Lattice constant a: calculated and measured

### rhombohedral BN
| source | value | notes |
|---|---|---|
| rVV10 | 2.516 Å | calculated |
| r²SCAN+rVV10 | 2.5 Å | calculated |
| rev-vdW-DF2 | 2.512 Å | calculated |
| lab | 2.504 Å | r-BN, 298 K, X-ray structural analysis |
| lab | 2.498 Å | rhombohedral |
| lab | 2.504 Å | 3-layer polytype, powder XRD |

### Ta (Im-3m)
| source | value | notes |
|---|---|---|
| HSE06 hybrid DFT | 3.306 Å | calculated |
| DFT-LDA | 3.253 Å | calculated |
| r2SCAN meta-GGA | 3.308 Å | calculated |
| DFT (PBE) | 3.319 Å | calculated |
| AM05 | 3.277 Å | calculated |
| lab | 3.303 Å | cubic |
| lab | 3.3 Å | cubic |
| lab | 3.303 Å | 293 K, X-ray diffraction |
| lab | 3.306 Å | cubic, powder |

### CsCl-type LaIn
| source | value | notes |
|---|---|---|
| DFT (PBEsol) | 3.895 Å | calculated |
| r2SCAN meta-GGA | 3.958 Å | calculated |
| lab | 3.985 Å | CsCl type, 298 K |

### HoAu2 (I4/mmm)
| source | value | notes |
|---|---|---|
| B3LYP | 3.784 Å | calculated |
| r2SCAN meta-GGA | 3.701 Å | calculated |
| DFT-LDA | 3.624 Å | calculated |
| DFT (PBE) | 3.729 Å | calculated |
| HSE06 hybrid DFT | 3.703 Å | calculated |
| lab | 3.677 Å | diffraction |

### Rb3Bi (P63/mmc)
| source | value | notes |
|---|---|---|
| DFT (PBE) | 6.537 Å | calculated |
| lab | 6.42 Å | Na3As type, phase stable below 503 K |

### NaSrSb (P-62m)
| source | value | notes |
|---|---|---|
| DFT (PBEsol) | 8.176 Å | calculated |
| lab | 8.218 Å | single crystal, 200 K, single-crystal X-ray diffraction |

### NaCuC2 (P4/mmm)
| source | value | notes |
|---|---|---|
| HSE06 hybrid DFT | 3.785 Å | calculated |
| r2SCAN meta-GGA | 3.725 Å | calculated |
| lab | 3.766 Å | X-ray powder diffraction |

### Sr2ZnO2Cl2 (I4/mmm)
| source | value | notes |
|---|---|---|
| r2SCAN meta-GGA | 4.062 Å | calculated |
| lab | 4.07 Å | powder, 295 K, X-ray diffraction |

### TiFe2Ga (Fm-3m)
| source | value | notes |
|---|---|---|
| DFT (PBEsol) | 5.751 Å | calculated |
| lab | 5.854 Å | diffraction |

### NdCo4B (P6/mmm)
| source | value | notes |
|---|---|---|
| DFT (PBE) | 5.101 Å | calculated |
| lab | 5.094 Å | diffraction |
| lab | 5.079 Å | - |
| lab | 5.109 Å | CeCo4B type, 298 K |

### L12 Mn3Ir
| source | value | notes |
|---|---|---|
| DFT-LDA | 3.566 Å | calculated |
| r2SCAN meta-GGA | 3.821 Å | calculated |
| PBE0 | 3.911 Å | calculated |
| RPBE | 3.731 Å | calculated |
| DFT (PBE) | 3.686 Å | calculated |
| lab | 3.794 Å | γ', ordered Cu3Au type |

### CsMgCl3 (P63/mmc)
| source | value | notes |
|---|---|---|
| DFT (PBEsol) | 7.189 Å | calculated |
| r2SCAN meta-GGA | 7.288 Å | calculated |
| lab | 7.269 Å | hexagonal, CsNiCl3 type, single crystal, X-ray diffraction |
| lab | 7.26 Å | single crystal, single-crystal X-ray diffraction |

### Yb2RuH6 (Fm-3m)
| source | value | notes |
|---|---|---|
| r2SCAN meta-GGA | 7.03 Å | calculated |
| lab | 7.248 Å | H6RuSr2 type, X-ray diffraction |

### schafarzikite-type CoSb2O4
| source | value | notes |
|---|---|---|
| PBE+U | 8.571 Å | calculated |
| DFT (PBE) | 8.61 Å | calculated |
| lab | 8.49 Å | Pb3O4 type |
| lab | 8.51 Å | PbPb2O4 type |

### ZrPd2 (I4/mmm)
| source | value | notes |
|---|---|---|
| r2SCAN meta-GGA | 3.444 Å | calculated |
| DFT (PBEsol) | 3.416 Å | calculated |
| lab | 3.426 Å | MoSi2 type |
| lab | 3.41 Å | MoSi2 type |
| lab | 3.4 Å | tI6 |

### NaBaPdH3 (P63/mmc)
| source | value | notes |
|---|---|---|
| DFT (PBE) | 6.089 Å | calculated |
| lab | 6.049 Å | single crystal, 150 K, single-crystal X-ray diffraction |